crystal  symmetry  system  experiment  method  remark  magnetic moment [μ_B/atom]
W3VSe4Te4  P3m1, No. 156  -  -  rVV10  -  0.07
Mg2EuCu9 intermetallic  P6_3/mmc, No. 194  -  -  LDA  -  0.58
RuIrCo2 intermetallic  P4/mmm, No. 123  -  -  PBEsol  -  0.42
NiAs-type chromium monotelluride  -  -  saturation moment per atom = 1.15 μB (NiAs type)  LDA  -  1.92
MnFePd3Ni3 intermetallic  P-4m2, No. 115  +1% uniaxial strain along [110], other dimensions held  -  PBE  -  1.21
cobalt vanadium arsenide CoVAs2  Pmn2_1, No. 31  -  -  LDA (VWN)  -  0.36
ErScAuGa intermetallic  F-43m, No. 216  -  -  r2SCAN  -  0.73
Re2Se3Te  P3m1  -  -  LDA  -  0.00
MnFeCoNi5 intermetallic  Pmm2, No. 25  +2.4% biaxial strain in the (001) plane  -  PBEsol  -  1.30
Fe2PtNi intermetallic  P2/m, No. 10  -  -  SCAN  -  1.73
barium manganese oxide BaMn4O8  R-3m, No. 166  -  -  PBEsol  -  0.77
hafnium tantalum titanium oxide HfTaTi2O8  Pmmm, No. 47  +0.5% biaxial strain in the (001) plane  -  PBEsol  -  0.05
strontium zirconium ruthenium oxide Sr2ZrRuO6  I4/m, No. 87  -  -  LDA  -  0.19
MnAu2 intermetallic  I4/mmm, No. 139  -  saturation moment per atom = 1.16 μB (tetragonal, in a saturating field, field-induced ferromagnetic state, extrapolated to infinite field and 0 K, magnetization)  PBE  -  1.35
cobalt manganese vanadium oxide CoMnV2O7  C2, No. 5  +3% uniaxial strain along [010], other dimensions held  -  PBEsol  -  0.72
lithium iron telluride Li2FeTe2  P-4m2, No. 115  spins alternating (100) planes  -  r2SCAN  -  0.00
β-MnO2  P42/mnm  -1.5% biaxial strain in the (001) plane, other dimensions held  -  PBEsol  -  0.00
zinc chromium germanide Zn2CrGe2  Imm2, No. 44  -  -  PBE  -  0.36
L10 FeCo  -  at 7.5 GPa  FeCo (phase not stated) at ambient pressure: saturation moment per atom = 2.4 μB (293 K)  PBE  -  2.22
iron  Fm-3m, No. 225  -  Fe (cubic): saturation moment per atom = 2.22 μB (low temperature)  LDA  doubtful  0.02
CsCl-type HfCo  -  -  -  PBE  not the ground state; doubtful  0.42
FeCoPdNi intermetallic  Pmmm, No. 47  +1.5% uniaxial strain along [010]  unstrained Fe0.25Co0.25Ni0.25Pd0.25 (alloy, Fm-3m): saturation moment per atom = 1.458 μB (50 K, isothermal magnetization curve)  PBE  -  1.41
Fe4Co3 intermetallic  R3, No. 146  at 10 GPa  -  PBEsol  -  0.37
WV3S4Te4  P3m1  -  -  HSE06  -  0.28
half-Heusler PdMnSb  -  -  saturation moment per atom = 1.32 μB (C1b)  revPBE  -  1.37
Mo2Fe21C6  Fm-3m  -  -  PBE  -  1.20
tantalum chromium cobalt arsenide TaCr7Co4As12  Pm, No. 6  -  -  PBE  -  0.64
V3Mn3Sn2 intermetallic  Amm2, No. 38  -1.6% biaxial strain in the (001) plane  -  PBEsol  -  0.35
hafnium chromium nitride Hf2CrN3  C2/m, No. 12  C2/m order  -  PBEsol  -  0.19
FePtNi6  Cmcm  +1.5% biaxial strain in the (010) plane  -  rVV10  -  0.85
bismuth vanadium bromide BiVBr6  -  two-dimensional crystal, +1% uniaxial strain along a shortest lattice vector  -  PBE  -  0.25
gadolinium oxyselenide  P-3m1, No. 164  +0.75% uniaxial strain along [0001]  -  HSE06  -  2.80